Calculated properties

crystal	symmetry	system	theory	atomic volume [Å^3/atom]	lab value
tetragonal SrMg$_{3}$S$_{4}$	P4/mmm, No. 123	-	r2SCAN meta-GGA	20.6	-
cubic AuZnIn	F$\bar{4}$3m, No. 216	-	DFT (PBEsol)	20.5	-
tetradymite-type Hf2PTe2	R-3m	-	optB88-vdW	25.5	-
rhombohedral Hf$_{2}$V$_{3}$Mn	R$\bar{3}$m, No. 166	-	PET-OMat-S (machine-learned potential)	15.7	-
rhombohedral CdMoF$_{6}$	R$\bar{3}$, No. 148	-	BEEF-vdW	15.9	-
Sb2Se2Te	R-3m	at 1.5 GPa	r²SCAN+D3(BJ)	27.7	Sb2Se2Te (R3m) at ambient pressure: volume 28.79 Å³/atom (diffraction)
tetragonal HfAuCu	P4/nmm, No. 129	-	HSE06 hybrid DFT	16.9	-
In2Al2P3As	R3m	-1.5% biaxial strain in the (0001) plane	HSE06 hybrid DFT	23.1	-